compound	space group	case	theory	remark	result	observed
Lu<sub>2</sub>Co<sub>3</sub>Si<sub>5</sub>	Ibam, No. 72	-	GGA-PBE	-	V/N 14.4 A^3/atom	-
SnGe	P63mc	+1.6% uniaxial strain along [11-20], other dimensions held	r2SCAN meta-GGA	-	strain energy 2.432 meV atom⁻¹; uniaxial tensile stress (negative in compression) 1.666 GPa	-
BaFe<sub>2</sub>TiO<sub>6</sub>	P4/mmm, No. 123	-	GGA-PBEsol	doubtful	ρ<sub>calc</sub> 6.202 g cm⁻³; average nearest-neighbour interatomic distance 1.996 Å; length of lattice vector a 3.774 Å; lattice constant c 7.384 Å; ⟨d⟩ from the Ti site to its 12 NNs 2.510 Å	-
VZr	Pm-3m, No. 221	+2.4% strain applied along the [001] axis	GGA-PBEsol	-	maximum atom-resolved spin moment 1.651 μ_B; strain energy 2.654 meV atom⁻¹; uniaxial tensile stress (negative in compression) 1.975 GPa	-
Zr<sub>4</sub>Nb<sub>2</sub>C<sub>3</sub>N<sub>3</sub>	P-3m1, No. 164	+3.6% strain applied along the [11-20] axis	GGA-PBEsol	-	density of states within about 0.4 eV of the Fermi energy 0.302 states/eV per atom; strain energy 18.63 meV atom⁻¹; uniaxial tensile stress (negative in compression) 13.71 GPa	-
WMoSe4	P-6m2	at 4.5 GPa	B3LYP	-	computed minimum vertical band gap 2.383 eV	WMoSe4 (alloy, P63/mmc) at ambient pressure: smallest direct gap 1.56 eV (optical absorption at room temperature)
SrCuHfO4	I4mm	-	GGA-PBE	-	density of states within about 0.2 eV of the Fermi energy 0.093 states/eV per atom	-
K4ZnP2	C2221	+4.5% biaxial strain in the (001) plane, other dimensions held	r2SCAN meta-GGA	-	electron band mass 0.27 mₑ	-